DFT results

vdW-DF predicts that iron substituting for zinc (site 3 of 4) in Mg1 O3 Zn2 (Amm2) (1 out of 8) (remark: doubtful) has a calculated widest gap near the Fermi level of 0.425 eV. When Mg1 O3 Zn2 (alloy, P63mc) is measured, the band gap is 3.99 eV (film, optical transmission). r2SCAN gives Ga substituting for Ge (next to 5 Ni and 4 Pt) in PtNi3Ge2 (P4mm) (1 in 8) a lattice constant a of 3.560 Å, a lattice constant c of 6.109 Å, a mean distance from the doped site to its 9 nearest neighbours of 2.491 Å and a change in volume per atom of -0.266 %. r2SCAN predicts that a neutral iron-site vacancy in magnesium iron hexahydride (Mg2FeH6) (Fm-3m) (relative to the pure elements, supercell of 36 atoms) has a formation energy of 6.85 eV. r2SCAN gives the (100) surface of Cd2HgTe3 (Imm2) (9.2 Å film) an electron affinity of 3.93 eV.